Calculated properties

Formula	Symmetry	System	Method	Remark	Result	lab value
ZnSiPSb	Cc, no. 9	-	HSE06	-	E_form -0.17 eV per atom	-
Y2Si3Ge3	C2/m, no. 12	2 + 2 superlattice	HSE06	-	computed energy band gap 0.00 eV	-
CoIr2Si2	P-3m1, no. 164	-	HSE06	-	density of states N(E) averaged over approximately E_F ± 0.4 eV 0.191 states/eV per atom; Voigt–Reuss–Hill shear modulus 120.8 GPa; VRH-averaged elastic modulus E 312.4 GPa; second-order elastic constant C11 391.2 GPa; second-order elastic constant C12 180.9 GPa; second-order elastic constant C13 161.7 GPa	-
Ag2In2SeSTe2	R3m, no. 160	2 + 2 superlattice	MACE-MPA-0 (machine-learned potential)	-	E_form -0.28 eV per atom	-
SrZnPF	P4/nmm, no. 129	-	mBEEF	-	cell volume per atom 18.6 A^3/atom	volume = 18.31 Å³/atom (diffraction)
TaNbCo	P4/mbm, no. 127	1 + 1 superlattice	PET-OMat-S (machine-learned potential)	-	Voigt–Reuss–Hill shear modulus 63.15 GPa; VRH-averaged elastic modulus E 171.8 GPa; Hill-averaged Poisson ratio 0.360; longitudinal wave velocity of the polycrystalline aggregate 4.949 km s⁻¹; v_t (polycrystal) 2.315 km s⁻¹; Debye temperature from elastic constants 310.3 K	-
VPdAu	Pmmm, no. 47	1 + 1 superlattice	HSE06	doubtful: it includes the strain energy of another functional's geometry	E_form -0.15 eV per atom	-
YPtSiGe	Amm2, no. 38	1 + 1 superlattice	PBEsol	-	cell volume per atom 18.5 A^3/atom	-
MgCdTe2	P4/mmm, no. 123	1 + 1 superlattice	r2SCAN-L	-	density of states N(E) averaged over approximately E_F ± 0.4 eV 0.313 states/eV per atom	-
InSb2Se	-	freestanding sheet, two layers, parallel, Sb over Se	rVV10	-	density of states N(E) averaged over approximately E_F ± 0.2 eV 0.439 states/eV per atom; bilayer binding energy 0.409 J/m²	-
YAgGe	P6_3/mmc, no. 194	-	HISS	-	cell volume per atom 21.3 A^3/atom	-
rocksalt strontium oxide	-	-	AM05	-	bulk modulus K 93 GPa	bulk modulus = 91 GPa